How well do first-principles methods describe Sr2Si5N8 (Pmn21)?

Band gap. Measurements give 4.4 eV (optical gap, approximate, reflection spectrum) and 4.68 eV (optical gap, at an unstated temperature, by diffuse reflection, on a powder). Calculations give 3.20 eV with DFT (PBE), 6.04 eV with QSGW, on the r2SCAN structure, 3.18 eV with DFT (LDA), 3.30 eV with PBE+D3, 3.31 eV with BEEF-vdW, 5.22 eV with PBE0, 5.10 eV with HISS, on the r2SCAN structure, 3.75 eV with r2SCAN+D4, 3.23 eV with vdW-DF-cx, 5.47 eV with r2SCAN0, on the r2SCAN structure, 5.07 eV with GW (G0W0@r2SCAN), 4.43 eV with r2SCANh, on the r2SCAN structure, 3.73 eV with DFT (r2SCAN) and 4.47 eV with hybrid DFT (HSE06).